Calculated properties

Q: What does PET-MAD-S 1.6 (machine-learned potential) give for tetragonal CsAuC2 (P4_2/mmc)?
A: The volume is 29.8 Å³ per atom.

Task: estimate the r2SCAN result for monoclinic Ga3AlP3N (Pm).
Answer: formation energy -0.52 eV per atom

Task: estimate the SOGGA11 result for chalcopyrite CuBSe2.
Answer: volume 16.8 Å³ per atom

Q: What does PBEsol give for tetragonal V2Sn (I4/mmm) (remark: without LO-TO splitting)?
A: The highest zone-center phonon is 276 cm⁻¹.

Q: What does PBEsol give for rhombohedral B6Ge (R-3m)?
A: The bulk modulus is 163 GPa.

Q: What does SevenNet-l3i5 (machine-learned potential) give for trigonal NaMgCuF6 (P312)?
A: The formation energy is -2.46 eV per atom.

Task: estimate the PBEsol result for rhombohedral Mg4SnSe2Te3 (R3m) (biaxially strained by +1% in the (0001) plane).
Answer: lowest optical phonon at the zone centre (negative if imaginary) 46.02 cm⁻¹

Task: estimate the LDA result for tetragonal Ba4AsTe2I (I4/mmm) (at the lattice parameters of Ba4SbTe2I).
Answer: calculated band gap 0.97 eV

Task: estimate the r2SCAN result for Heusler ZrPd2Al (Fm-3m) (+1% biaxial strain in the (001) plane) (remark: without LO-TO splitting).
Answer: highest zone-center phonon 251 cm⁻¹

Task: estimate the PBEsol result for trigonal Zn2SSe (P3m1).
Answer: calculated band gap 1.46 eV

Q: What does LDA give for monoclinic LiSO3F (C2/m) (biaxially strained by -1.5% in the (001) plane)?
A: The calculated smallest direct gap is 6.004 eV.

Task: estimate the PBE0 result for Ga4Al4P3As5 (Cm).
Answer: calculated smallest direct gap 2.969 eV

Q: What does HSEsol give for triclinic WTiZrSnS8 (P-1) (remark: doubtful: the cell and its end members may not have kept one structure)?
A: The energy of mixing from WTiSn2S8 and WTiZr2S8 in the C2/m structure is -1.981 meV/atom.

Task: estimate the HSE06 result for YSbO4 (I41/a).
Answer: calculated band gap 4.54 eV

Measurements on unstrained GeO2 (P42/mnm) find a static permittivity of 14.5 (single crystal, in the basal plane, infrared reflectance).
Q: What does SOGGA give for argutite (GeO2) (strained +1.8% in shear between [001] and [100])?
A: The static dielectric constant is 13.9.

Q: What does r2SCAN0+SOC give for monoclinic Ag2CdSiSeTe3 (Cm)?
A: The calculated band gap is 1.86 eV.